* Mg3HgS4 in Cmmm: GGA-PBEsol atomic volume 18.3 Å³ per atom
* ThSi2-type ErSi2: HISS (remark: doubtful: it relaxed to a cell whose proportions differ from the given one's by over 8%) theoretical energy gap 0.00 eV
* CaI6RbSb in P312, +1.5% biaxial strain in (0001), no Poisson relaxation: HSE mean distance to the closest neighbouring atom 3.138 Å, minimum first-shell coordination distance d_min of Rb 3.797 Å, maximum first-shell Rb–neighbour separation r_max 3.797 Å
* Mg2Rh2Ge in C2/m: PET-OMat-S (machine-learned potential) atomic volume 17.3 Å³ per atom
* Sr3Ga2SnGe in Imm2: r²SCAN (remark: without LO-TO splitting) highest phonon wavenumber at q = 0 (without LO–TO splitting) 252 cm⁻¹
* In4GaSb5 in Imm2, -1.2% biaxial strain in the (001) plane: PET-OMAD-S (machine-learned potential) lowest Γ-point phonon frequency excluding acoustic modes (imaginary reported as negative) 36.12 cm⁻¹
* Al2NOSc6 in Fm-3m: HSEsol theoretical energy gap 0.00 eV
* MgMn2O8 in P-3m1: optB86b-vdW+U atomic volume 13.5 Å³ per atom
* PbTa5 in Cmmm: rVV10 formation energy 0.21 eV/atom
* InTiZr2 in P4/mmm: r²SCAN ρ(300 K) 51.4 micro-ohm cm
* AuMoV2 in P4/nmm: HSE12 theoretical energy gap 0.00 eV
* r-BN, biaxial ε∥ = -1%, (0001) plane: r2SCAN+rVV10 atomic volume 8.6 Å³ per atom; vs expt.: unstrained BN (F-43m): volume = 5.91 Å³/atom (diffraction)